First-principles data

According to GGA-PBEsol, Lu4BiSbS4 (P4/mmm) has an atomic volume of 24.7 Å3/atom.
At the GGA-PBEsol level, AsGaInSb (Pmm2) shows an atomic volume of 28.4 Å3/atom.
At the GGA-PBEsol level, Fe₄MnV (F4̄3m) (remark: doubtful) shows an atomic volume of 11.5 Å3/atom.
According to PET-OMat-S (machine-learned potential), As₄GeSnZn₂ (Fmm2) has an atomic volume of 24.9 Å3/atom.
According to PET-OMat-S (machine-learned potential), CoH₆KZn (P312) (P = 20 GPa) has an atomic volume of 7.4 Å3/atom.
According to rev-vdW-DF2, S₂Se₆TiZr₃ (C2/m) has an atomic volume of 23.7 Å3/atom.
According to PET-OMat-S (machine-learned potential), Co₅Y (P6/mmm) (uniaxially strained by +1% along [112̄0]) has an atomic volume of 13.8 Å3/atom. In experiments on unstrained Co5Y (P6/mmm), the volume is 13.88 Å³/atom (diffraction).
According to r2SCAN meta-GGA, ScCuGa2 (Cmcm) has an atomic volume of 15.9 Å3/atom.
According to PET-OMAD-S (machine-learned potential), BV₂ (I4/mcm) has an atomic volume of 10.3 Å3/atom.
According to PET-MAD-S 1.6 (machine-learned potential), LaYSn2Sb2O12 (P31m) (+2.25% biaxial strain in the (0001) plane) has an atomic volume of 14.1 Å3/atom.
According to LAK, As₂In₃P (I4̄m2) has an atomic volume of 28.9 Å3/atom.
At the rVV10 level, CI₄ (I4̄2m) shows an atomic volume of 36.3 Å3/atom.
At the GGA-PBEsol level, NiSb₂U (P4/nmm) (remark: not the ground state) shows an atomic volume of 20.6 Å3/atom.
At the DFT-LDA level, GeBi2Se2Te2 (R-3m) (at 6 GPa) shows an atomic volume of 24.8 Å3/atom.
According to r²SCAN+D3(BJ), C₁₆H₁₂N₂O₈PtS₄ (P1̄) (P = 4 GPa) has an atomic volume of 9.6 Å3/atom. Experimentally, C16H12N2O8PtS4 (P-1) at ambient pressure has a volume of 11.49 Å³/atom (173 K, diffraction).
At the optB88-vdW level, Ge₃SrZn₄ (P4/mmm) shows an atomic volume of 20.1 Å3/atom.
According to LDA+U, Ba₂O₈Pb₄Ti (I4/mmm) has an atomic volume of 17.6 Å3/atom.
According to PET-OMAD-S (machine-learned potential), PtS (P4₂/m) ((100) biaxial strain, ε = +1%) has an atomic volume of 17.0 Å3/atom. In experiments on unstrained PtS (P42/mmc), the volume is 18.36 Å³/atom (diffraction).
According to SevenNet-0 (machine-learned potential), TmCuGe (P63mc) has an atomic volume of 18.3 Å3/atom.
At the HSE06 hybrid DFT level, MgO₃Si post-perovskite (Cmcm) (uniaxially strained by +2.4% along [100]) shows an atomic volume of 8.2 Å3/atom. Measurements on unstrained MgO3Si (Pbca) find a volume of 10.39 Å³/atom (diffraction).
At the SevenNet-0 (machine-learned potential) level, GeHf₂O₈Si (I4̄) shows an atomic volume of 10.2 Å3/atom.
At the r²SCAN+D3(BJ) level, O₃S (Ama2) shows an atomic volume of 12.5 Å3/atom. When O3S (Pna21) is measured, the volume is 14.49 Å³/atom (diffraction).
At the GGA-PBEsol level, Mo₅Ti₃ (P4/mmm) ((110) biaxial strain, ε = -2.4%) shows an atomic volume of 15.0 Å3/atom.
At the r²SCAN+rVV10 level, RhMnNi2Se8 (C2/m) (at 1 GPa) (remark: not the ground state) shows an atomic volume of 18.8 Å3/atom.
According to MACE-MPA-0 (machine-learned potential), Co₅IrNi (Cmmm) has an atomic volume of 11.5 Å3/atom.
According to GGA-PBEsol, Cu2ZnSnS2Se2 (Fmm2) has an atomic volume of 21.0 Å3/atom.
According to r²SCAN+D3(BJ), TeAs2 (P-3m1) (at 1.5 GPa) has an atomic volume of 23.9 Å3/atom.
At the r2SCAN meta-GGA level, BiGaIn₄P₄ (R3m) ((0001) biaxial strain, ε = -1%) shows an atomic volume of 26.5 Å3/atom.
At the r²SCAN+D3(BJ) level, C₅FeO₅ (C2/c) ((100) biaxial strain, ε = -2.4%) shows an atomic volume of 14.6 Å3/atom. As measured, unstrained C5FeO5 (C2/c) has a volume of 16.01 Å³/atom (diffraction).
According to GGA-PBEsol, Co₃Nb₂Ru (R3̄m) ((0001) biaxial strain, ε = +3%) has an atomic volume of 13.5 Å3/atom.
According to r²SCAN+rVV10, InAlCl6 (C2) (+1.5% uniaxial strain along [100]) has an atomic volume of 24.3 Å3/atom.
At the r2SCAN meta-GGA level, ReTa₄ (I4/m) shows an atomic volume of 17.3 Å3/atom.